* V2O5 (vanadium pentoxide) in Pmmn, #59: HSE06 calculated least direct gap 4.07 eV, density 3.12 g/cm³, energy above competing phases -34 meV/atom; vs experiment: smallest direct gap 2.3 eV (powder, diffuse reflectance), density 3.335 g/cm³
* Y3Ni2Si3 in Cmcm, interstitial N: r2SCAN change of the cell's net moment with one N atom added 0.00 μB